monoclinic niobium ditelluride by r2SCAN+rVV10 (remark: without LO-TO splitting) → top optical phonon 269 cm⁻¹ [experiment: highest zone-centre phonon = 254.1 cm⁻¹ (monoclinic distorted 1T, Raman spectroscopy)]
cubic BaLaFeTiO₆ (space group F4̄3m) by r2SCAN+U (remark: has imaginary modes; without LO-TO splitting) → top optical phonon 777 cm⁻¹
rhombohedral NiCo₄VS₈ (space group R3m) by DFT (r2SCAN) (remark: without LO-TO splitting) → top optical phonon 518 cm⁻¹
monoclinic Ti₂O(PO₄)₂ (space group C2/m) by DFT (r2SCAN) (remark: without LO-TO splitting) → top optical phonon 1149 cm⁻¹
monoclinic TlFeSe₂ (space group C2/m) by r2SCAN+rVV10 (remark: without LO-TO splitting) → top optical phonon 309 cm⁻¹
orthorhombic InSnF₃ (space group Cmc2₁) by r2SCAN+rVV10 (remark: has imaginary modes; without LO-TO splitting) → top optical phonon 373 cm⁻¹
monoclinic iron(III) selenide (Fe₂Se₃) (space group C2/m) by DFT (r2SCAN) (remark: without LO-TO splitting) → top optical phonon 226 cm⁻¹
monoclinic In₂CrF₈ (space group C2/m) by r2SCAN+U (remark: without LO-TO splitting) → top optical phonon 595 cm⁻¹
hexagonal BiTa₇O₁₉ (space group P6₃22) by DFT (r2SCAN) (remark: without LO-TO splitting) → top optical phonon 996 cm⁻¹
triclinic sodium orthosilicate (Na₄SiO₄) (space group P1̄) by DFT (r2SCAN) (remark: without LO-TO splitting) → top optical phonon 940 cm⁻¹
Al2GeBr8 (space group C2/m) by r2SCAN+rVV10 (remark: without LO-TO splitting) → top optical phonon 435 cm⁻¹
hexagonal Sc₆NiTe₂ (space group P6̄2m) by DFT (r2SCAN) (remark: without LO-TO splitting) → top optical phonon 243 cm⁻¹
monoclinic YSnF₇ (space group P2₁) by DFT (r2SCAN) (remark: without LO-TO splitting) → top optical phonon 637 cm⁻¹
monoclinic LaCuTe₂ (space group P2/m) by r2SCAN+rVV10 (remark: without LO-TO splitting) → top optical phonon 162 cm⁻¹
MgP2O6 (space group C2/c) by DFT (r2SCAN) (remark: without LO-TO splitting) → top optical phonon 1285 cm⁻¹
cubic Mn₂Rh₂O₇ (space group Fd3̄m) by r2SCAN+U (remark: has imaginary modes; without LO-TO splitting) → top optical phonon 753 cm⁻¹
tetragonal silver metaborate (AgBO₂) (space group I4̄2d) by DFT (r2SCAN) (remark: without LO-TO splitting) → top optical phonon 965 cm⁻¹
tetragonal Ag₂MgGeO₄ (space group I4̄) by DFT (r2SCAN) (remark: without LO-TO splitting) → top optical phonon 771 cm⁻¹
cubic Zr₆Ir₇Al₁₆ (space group Fm3̄m) by DFT (r2SCAN) (remark: without LO-TO splitting) → top optical phonon 402 cm⁻¹
As2O5 (space group P212121) by DFT (r2SCAN) (remark: without LO-TO splitting) → top optical phonon 967 cm⁻¹
KMg(NH)(NH2) (space group Pnma) by DFT (r2SCAN) (remark: without LO-TO splitting) → top optical phonon 3513 cm⁻¹
monoclinic potassium lutetium diphosphate (KLuP₂O₇) (space group P2₁/c) by DFT (r2SCAN) (remark: without LO-TO splitting) → top optical phonon 1224 cm⁻¹
cubic CsAc₃F₁₀ (space group Fm3̄m) by DFT (r2SCAN) (remark: without LO-TO splitting) → top optical phonon 437 cm⁻¹
orthorhombic cadmium sulfate (CdSO₄) (space group Cmcm) by DFT (r2SCAN) (remark: without LO-TO splitting) → top optical phonon 1232 cm⁻¹
orthorhombic Ca₂GeS₃ (space group Immm) by DFT (r2SCAN) (remark: has imaginary modes; without LO-TO splitting) → top optical phonon 271 cm⁻¹
tetragonal ordered Ba₀.₈Ca₀.₂F₂ (space group I4/m) by DFT (r2SCAN) (remark: without LO-TO splitting) → top optical phonon 323 cm⁻¹
triclinic BaFe(SeO₄)₂ (space group P1̄) by r2SCAN+U (remark: without LO-TO splitting) → top optical phonon 885 cm⁻¹
tetragonal Na₃WO₄Cl (space group P4/nmm) by DFT (r2SCAN) (remark: without LO-TO splitting) → top optical phonon 945 cm⁻¹
trigonal lanthanum orthotellurate (La₂TeO₆) (space group P321) by DFT (r2SCAN) (remark: has imaginary modes; without LO-TO splitting) → top optical phonon 724 cm⁻¹
trigonal Ba₂SrS₃ (space group P3̄m1) by r2SCAN+rVV10 (remark: without LO-TO splitting) → top optical phonon 252 cm⁻¹
orthorhombic Cu₂CdSiSe₂S₂ (space group Fmm2) by DFT (r2SCAN) (remark: without LO-TO splitting) → top optical phonon 463 cm⁻¹
orthorhombic Sc₂SnS₄ (space group Cmcm) by DFT (r2SCAN) (remark: has imaginary modes; without LO-TO splitting) → top optical phonon 357 cm⁻¹